B20 NiSi, (001) plane strained biaxially by +2%
functional: DFT (PBEsol)
density of states within about 0.2 eV of the Fermi energy: 0.340 states/eV per atom

LaYCr2O6 (space group R3)
functional: DFT (PBE)
volume: 12 Å³ per atom

copper gallium aluminum oxide Cu2GaAlO4 (space group P-3m1)
functional: DFT (PBE)
calculated min. direct gap: 1.939 eV

ordered Ga0.5Al1.5O3 (space group R3), (0001) plane strained biaxially by -2.4%
functional: r2SCAN meta-GGA
remark: doubtful
directionally averaged hole effective mass (harmonic mean): 1.907 m₀

scandium gallium aluminum nitride Sc3GaAlN5 (space group I4mm), (001) plane strained biaxially by -1.5%
functional: DFT (PBEsol)
volume: 10 Å³ per atom

potassium rhodium fluoride K2RhF6 (space group P-3m1)
functional: r2SCAN meta-GGA
max. atomic spin moment ms: 0.588 Bohr magnetons

rutile SnO2, uniaxial strain ∥ [001]: +3%
functional: GW (G0W0 from PBE)
calculated energy gap: 2.1 eV
expt.: unstrained SnO2 (P42/mnm): band gap = 3.6 eV (300 K, optical)

Mg2AsBr (space group R-3m), (10-10) plane strained biaxially by +1%
functional: DFT (PBE)
elastic strain energy: 0.347 meV per atom
direction-averaged in-plane stress σip (positive for tension): 0.203 GPa

Ge3ZrHf2O9 (space group P4/mmm)
functional: MACE-MPA-0 (machine-learned potential)
wavenumber of the lowest-lying optical phonon at the Brillouin zone centre (negative if imaginary): -242.6 cm^-1

niobium nitride NbN (space group P6_3mc), external pressure of 3 GPa
functional: PET-MAD-S 1.6 (machine-learned potential)
volume: 13 Å³ per atom
expt.: NbN (Fm-3m) at ambient pressure: volume = 10.57 Å³/atom (diffraction)

silver gold bromide Ag2AuBr3 (space group P-3m1)
functional: DFT (PBEsol)
remark: doubtful
density of states within about 0.2 eV of the Fermi energy: 0.050 states/eV per atom

SnSSe (space group P2/m), uniaxial strain ∥ [001]: +1%
functional: PBE+D3(BJ)
remark: doubtful
direction-averaged optical dielectric constant: 10.33
isotropically averaged refractive index n(λ → ∞): 3.214

ordered NbAs0.25P0.75 (space group Cm)
functional: PET-MAD-S 1.6 (machine-learned potential)
wavenumber of the lowest-lying optical phonon at the Brillouin zone centre (negative if imaginary): 153.0 cm^-1

Zr2GeSiO8 (space group I-4), +2.4% uniaxial strain along [110]
functional: TASK
calculated energy gap: 5.1 eV

CaGa4O7 (space group C2/c), +2% biaxial strain in the (001) plane
functional: HSE06@PBE
calculated min. direct gap: 4.019 eV

sodium nickel titanium oxide Na2NiTiO4 (space group P2/m)
functional: RPBE+U
calculated energy gap: 2.2 eV

TiSiO4 (space group F-43m)
functional: DFT (PBE)
remark: doubtful
electron effective mass: 3.86 m₀

InGaPSb (space group Pmm2)
functional: LAK
remark: doubtful: the gap is so narrow that the bands may be crossed or inverted
calculated min. direct gap: 0.136 eV

wurtzite MgTe (space group P6_3mc)
functional: r2SCAN+SOC
calculated min. direct gap: 2.894 eV
expt.: band gap = 3.49 eV (β, wurtzite, direct)

InGaSe2, sheet, +4.8% biaxial strain in its plane
functional: DFT (PBEsol)
mean nearest-neighbor separation: 2.596 angstrom
z_max − z_min of the atomic positions: 4.911 angstrom
shortest Ga nearest-neighbour distance: 2.559 angstrom
longest Ga bond length in the first coordination shell: 2.615 angstrom

zinc-blende CdTe (space group F-43m), +0.8% uniaxial strain along [001]
functional: PW91
remark: without LO-TO splitting
highest phonon wavenumber at q = 0 (without LO–TO splitting): 145 cm^-1
expt.: unstrained CdTe (F-43m): highest zone-centre phonon = 141 cm⁻¹ (Raman scattering)

cubic perovskite SnCsBr3
functional: r2SCAN meta-GGA
directionally averaged hole effective mass (harmonic mean): 0.058 m₀

Co2NiPt (space group I4/mmm)
functional: r2SCAN+rVV10
density of states within about 0.2 eV of the Fermi energy: 0.729 states/eV per atom
mean Fermi velocity ⟨vF⟩: 4.280 10⁵ m/s
spin polarisation near the Fermi level: -63.25 %
max. atomic spin moment ms: 2.012 Bohr magnetons

rutile NiF2 (space group P42/mnm)
functional: PBEsol+U
remark: without LO-TO splitting
highest phonon wavenumber at q = 0 (without LO–TO splitting): 536 cm^-1